Simulation summary

Calculations on Al(OH)₂F·2H₂O (Pnnm, no. 58) with r²SCAN+rVV10 yield a volume of 7 Å³ per atom.
Calculations on Zn₃MnTe₄ (P4̄3m, no. 215) with r²SCAN+rVV10 yield a volume of 29 Å³ per atom.
Calculations on Al₃BO₆ (Pmn2₁, no. 31) with r²SCAN+U yield a volume of 8 Å³ per atom.
With r²SCAN, we obtain for rock-salt barium oxide (Fm3̄m, no. 225) a volume of 21 Å³ per atom.
With r²SCAN+U, we obtain for LiVBO4 (Cmcm) a volume of 8 Å³ per atom.
Calculations on Li₅NS (P6₃/mmc, no. 194) with r²SCAN+rVV10 yield a volume of 11 Å³ per atom.
Measurements on PdO (P42/mmc) find a volume of 12.23 Å³/atom (diffraction). With r²SCAN, we obtain for tetragonal palladium oxide (P4₂/mmc, no. 131) a volume of 13 Å³ per atom.
When Lu3Ir2Ge3 (Cmcm) is measured, the volume is 19.00 Å³/atom (diffraction). Calculations on Lu₃Ir₂Ge₃ (Cmcm, no. 63) with PBE yield a volume of 19 Å³ per atom.